First-principles data

r2SCAN meta-GGA run on fergusonite YNbO4 [C2/c] finished: calculated band gap = 4.1 eV [experiment: band gap = 4.55 eV (monoclinic fergusonite, powder, UV-vis diffuse reflectance)]
HSE06 hybrid DFT run on ZrPtAl [P-62m] finished: calculated band gap = 0.0 eV
MN12-SX run on SrAgAsO4 [Cmcm], on the lattice of CaAgAsO4 finished: calculated band gap = 3.1 eV
rSCAN run on MgYCu4 [F-43m] finished: calculated band gap = 0.0 eV